DFT results

Within GGA-PBEsol, hcp Rh (space group P63/mmc) (remark: without LO-TO splitting) is found to have an ω_max(Γ) of 255 cm^-1. WMo3N4 (space group P-3m1) was studied in PET-MAD-S 1.6 (machine-learned potential) (remark: without LO-TO splitting), where its ω_max(Γ) equals 533 cm^-1. RbPbI2Br (space group P4/mmm) was studied in GGA-PBEsol (remark: without LO-TO splitting), where its ω_max(Γ) equals 102 cm^-1. AlBN2 (space group P-4m2) ((100) plane strained biaxially by +2%) was studied in GGA-PBE (remark: without LO-TO splitting), where its ω_max(Γ) equals 901 cm^-1. When unstrained Cu2O (cuprite, Pn-3m) is measured, the highest zone-centre phonon is 605 cm⁻¹ (single crystal, infrared reflectance with Kramers-Kronig transformation). Cu2O (space group Pn-3m) (-0.75% axial strain in the [001] direction) was studied in LDA+U (remark: without LO-TO splitting), where its ω_max(Γ) equals 685 cm^-1. Within GGA-PBEsol, Pb4PtO6 (space group R-3c) (remark: without LO-TO splitting) is found to have an ω_max(Γ) of 530 cm^-1. TiMoAl4 (space group Amm2) was studied in MACE-MPA-0 (machine-learned potential) (remark: without LO-TO splitting), where its ω_max(Γ) equals 345 cm^-1. Within rVV10, InBN2 (space group P-3m1) (remark: without LO-TO splitting) is found to have an ω_max(Γ) of 1048 cm^-1. In experiments on unstrained AlP (zincblende, F-43m), the zone-centre TO phonon is 54.5 meV. Within GGA-PBE, zinc-blende AlP ((001) plane strained biaxially by +1.5%) (remark: without LO-TO splitting) is found to have an ω_max(Γ) of 421 cm^-1. ordered Hg0.5Cd0.5S0.75Se0.25 (space group P3m1) was studied in GGA-PBE (remark: without LO-TO splitting), where its ω_max(Γ) equals 266 cm^-1. Within MACE-MPA-0 (machine-learned potential), ordered CaZr0.5Ti0.5O3 (space group I4/m) (remark: without LO-TO splitting) is found to have an ω_max(Γ) of 799 cm^-1. anti-CdCl2-type Cs2O ((0001) plane strained biaxially by +2.4%) was studied in PET-MAD-S 1.6 (machine-learned potential) (remark: doubtful: it relaxed to a cell whose proportions differ from the given one's by over 8%; without LO-TO splitting), where its ω_max(Γ) equals 256 cm^-1.